Calculated properties

We ran DFT (LDA) on zincblende SiGe and found that its volume is 21.1 A^3/atom.
When the (110) surface of zinc-blende GaAs [F-43m] (10.0 Å film) is calculated with MS2, the electron affinity is 4.26 eV. In experiments on it, the electron affinity is 4.07 eV (single crystal, (110) face, photoelectric threshold minus gap).
We ran MS2 on a sheet of InTe (indium telluride) and found that its electron affinity is 3.85 eV.
We ran HSE06@PBE on a sheet of BN [Fmm2] (5 layers) and found that its computed Eg (direct) is 5.808 eV. Experiment gives BN (hexagonal (h-BN), P63/mmc) a smallest direct gap of 6.45 eV (film, doped, 300 K, photocurrent excitation spectroscopy).
We ran DFT-PBEsol on the cubic BP(110) surface (8.0-Å-thick slab) (remark: doubtful: it includes the strain energy of another functional's geometry) and found that its surface energy is 2.18 J/m².
We ran DFT-PBE on the (11-20) surface plane of LiOsO3 (lithium osmium oxide) [#167] (5.1-Å-thick slab) and found that its work function φ is 5.10 eV.
We ran MACE-MPA-0 (machine-learned potential) on Pb2LaNbS5O [#25] (remark: doubtful: the cell and its end members may not have kept one structure) and found that its Pb2LaNbO6–Pb2LaNbS6 mixing energy (Pmm2 endmembers as reference) is 0.620 meV/atom.
When MoOS [F-43m] is calculated with DFT-PBE (remark: doubtful: the cells may differ in a second way, such as a distortion that only some of them made, so their differences needn't come from the stated change), the net spin moment is 0.67 μB/atom.